Simulation summary

Task: estimate the BEEF-vdW result for NbCoCu4 [F-43m] ((001) in-plane biaxial strain of +1.5%).
Answer: volume 13.1 Å³ per atom

Q: What does DFT (PBEsol) give for MnNiSn [P63/mmc]?
A: The density is 8.947 g/cm³, the mean distance to the nearest neighbour is 2.552 Å, the lattice constant a is 4.312 Å, the lattice constant c is 5.356 Å and the mean distance from the Sn site to its 11 nearest neighbours is 2.708 Å.

Q: What does DFT-LDA give for CsK2InBr4 [I4/mmm] (pressure: 1 GPa)?
A: The electron effective mass is 0.47 electron masses.

Q: What does r2SCAN meta-GGA give for BiScTe3 [R3m]?
A: The hole mass (harmonic mean over directions) is 0.353 m_e.

Task: estimate the rVV10 result for C4O6 [P21/c].
Answer: density 2.148 g/cm³, mean distance to the nearest neighbour 1.290 Å, lattice constant a 4.725 Å, lattice constant b 5.836 Å, lattice constant c 9.073 Å and β of the conventional cell 117.1 °

Task: estimate the EAM (force field) result for TaPt2Ni [Pmmn] (remark: without LO-TO splitting).
Answer: highest zone-center phonon 221 cm⁻¹

Task: estimate the rev-vdW-DF2 result for SiH8 [I-4m2] (pressure: 0.5 GPa) (remark: without LO-TO splitting).
Answer: highest zone-center phonon 4282 cm⁻¹

Task: estimate the PET-OMat-S (machine-learned potential) result for TiMoSiC3 [P3m1].
Answer: formation energy 0.07 eV per atom

Q: What does DFT (PBEsol) give for Hf2NiCu3AlGa [P3m1] (at 5 GPa)?
A: The density of states within about 0.4 eV of the Fermi level is 0.421 states/eV per atom.

Task: estimate the PET-OMAD-S (machine-learned potential) result for Bi3Sb2Te2 [C2/m].
Answer: lowest optical phonon at the zone centre (negative if imaginary) 27.96 cm⁻¹

Task: estimate the r2SCAN meta-GGA result for GaB2As3 [Imm2] (with the lattice vectors of GaB2P3).
Answer: calculated smallest direct gap 0.813 eV

Q: What does r2SCAN meta-GGA give for Ca2NbO4 [I4/mmm] (with the lattice vectors of Sr2NbO4)?
A: The mean distance to the nearest neighbour is 2.126 Å and the mean distance from the Ca site to its 9 nearest neighbours is 2.752 Å.

Q: What does M11 give for HgZn5S5Se [P3m1] (-1.6% [0001] uniaxial strain)?
A: The onset of strong absorption (10 per μm) is 6.941 eV, the reflectance at 589 nm is 10.63 %, the refractive index at 589 nm is 1.967, the extinction coefficient at 589 nm is 0.000, the refractive index at 193 nm is 2.289 and the extinction coefficient at 193 nm is 0.000.

Task: estimate the SevenNet-l3i5 (machine-learned potential) result for PbCd2ZnSe4 [Pm].
Answer: shear modulus (Hill average) 7.68 GPa, Young's modulus (Hill average) 21.64 GPa, Poisson's ratio (Hill average) 0.408, longitudinal speed of sound in a polycrystal 2.990 km/s, transverse speed of sound in a polycrystal 1.177 km/s and elastic Debye temperature 127.2 K

Q: What does DFT (PBEsol) give for MoAgCl6 [R-3]?
A: The bulk modulus is 24 GPa.

Task: estimate the WC result for AgCu3 [P4/nmm].
Answer: density of states within about 0.2 eV of the Fermi level 0.291 states/eV per atom

Task: estimate the PET-OMat-S+D3(BJ) (machine-learned potential) result for KVN2 [Fd-3m].
Answer: shear modulus (Hill average) 29.78 GPa, Young's modulus (Hill average) 81.85 GPa, elastic constant C11 129.5 GPa, elastic constant C12 97.83 GPa, elastic constant C44 45.40 GPa and Poisson's ratio (Hill average) 0.374

Task: estimate the HSE06 hybrid DFT result for ordered Sc0.25Al0.75N [R3m] ((11-20) in-plane biaxial strain of -0.75%).
Answer: lattice constant c 31.21 Å, density 3.357 g/cm³, mean distance to the nearest neighbour 1.901 Å, shortest distance from Sc to its first shell of neighbours 2.003 Å, longest distance from Sc to its first shell of neighbours 2.126 Å and strain normal to the (11-20) plane 0.477 %

Task: estimate the DFT (PBEsol) result for La4Ir3Cu [Pmm2].
Answer: formation energy -0.54 eV per atom

Q: What does DFT-LDA give for Sc2Pd9Ga [P4/mmm]?
A: The calculated band gap is 0.00 eV.

Task: estimate the CHGNet 0.3.0 (machine-learned potential) result for RbPrSe2 [R-3m] (pressure: 1 GPa).
Answer: volume 32.9 Å³ per atom
As measured, RbPrSe2 (R-3m) at ambient pressure has a volume of 32.34 Å³/atom (153 K, diffraction).

Task: estimate the PBEsol+DMFT result for V5Ge [P-62m].
Answer: largest lasting moment of a d shell in the paramagnet 0.300 μB, largest instantaneous moment of a d shell 1.939 μB and mass enhancement of the quasiparticles 1.358

Q: What does evGW0@r²SCAN give for ordered PbS0.4Se0.4Te0.2 [C2/m] (-1.5% [010] uniaxial strain)?
A: The calculated band gap is 0.71 eV.

Q: What does DFT (PBEsol) give for ordered Hf0.5Ti0.5S2 [I-4]?
A: The electron effective mass is 1.23 electron masses.